Simulation summary

With GGA-PBE, we obtain for B6La4Ni3 [#166] a volume of 15 Å³ per atom.
Calculations on BiCl9Cs3Sb [#156] with GGA-PBEsol yield a volume of 33 Å³ per atom.
With GGA-PBE, we obtain for a two-dimensional crystal of HfS4V a density of states within about 0.2 eV of the Fermi level of 0.444 states/eV per atom, a spin polarisation near the Fermi level of 86.64 % and a largest spin moment on one atom of 1.015 μB.
Calculations on Ga4Te3Se [P-6m2] with PBE+D3 (remark: doubtful: it includes the strain energy of another functional's geometry) yield an energy of formation of -0.4 eV per atom.
With DFT-LDA, we obtain for GePt4Si3 [#6] (+1% axial strain in the [100] direction) a volume of 15 Å³ per atom.
Calculations on Co5Ir [#38] with SevenNet-l3i5 (machine-learned potential) yield a shear modulus (Hill average) of 83.92 GPa, a Young's modulus (Hill average) of 220.4 GPa, a Poisson's ratio (Hill average) of 0.314, a longitudinal speed of sound in a polycrystal of 5.164 km/s, a transverse speed of sound in a polycrystal of 2.692 km/s and an elastic Debye temperature of 395.7 K.
Calculations on Al3Ru [#136] (using the RuIn3 cell parameters) with HSE06@PBE yield a theoretical band gap of 0.8 eV.
With PBE+U, we obtain for Tl2Cr4O9 [P-3c1] an energy of formation of -1.9 eV per atom.
Calculations on Pd4GeSi [C2/m] with MACE-MPA-0 (machine-learned potential) (remark: doubtful) yield a bulk modulus of 129 GPa.
Calculations on Ni5Cd4Ga [P4/m] with PET-OMat-S (machine-learned potential) yield a lowest optical phonon at the zone centre (negative if imaginary) of 52.88 cm⁻¹.
Calculations on CoCrF7Tl2 [#74] with r2SCAN meta-GGA yield a theoretical gap between filled and empty bands at the mesh's k-points, which can be wider than the band gap (0 if under 0.1 eV) of 0.66 eV.
Calculations on trimanganese silicide [#225] with GGA-PBEsol (remark: doubtful) yield a volume of 11 Å³ per atom. In experiments on it, the volume is 11.71 Å³/atom (diffraction).
With optB88-vdW, we obtain for SrIrCd4 [Pmma] (+3% biaxial strain in the (001) plane) a density of states within about 0.4 eV of the Fermi level of 0.446 states/eV per atom.
With GW (G0W0@PBE), we obtain for CO6Si2 [#21] a theoretical band gap of 8.8 eV.
Calculations on Ag4InMg3 [#166] ((0001) biaxial strain, ε = +1%) with SevenNet-l3i5 (machine-learned potential) yield an energy relative to the unstrained cell of 1.020 meV/atom and a mean in-plane stress, positive in tension of 0.849 GPa.
Calculations on low quartz (silicon dioxide) (10 GPa) with PET-MAD-S 1.6 (machine-learned potential) (remark: without LO-TO splitting) yield a top optical phonon of 1132 cm⁻¹. Measurements on SiO2 (P3221) at ambient pressure find a highest zone-centre phonon of 1157 cm⁻¹ (1.5 K, infrared reflectivity fit).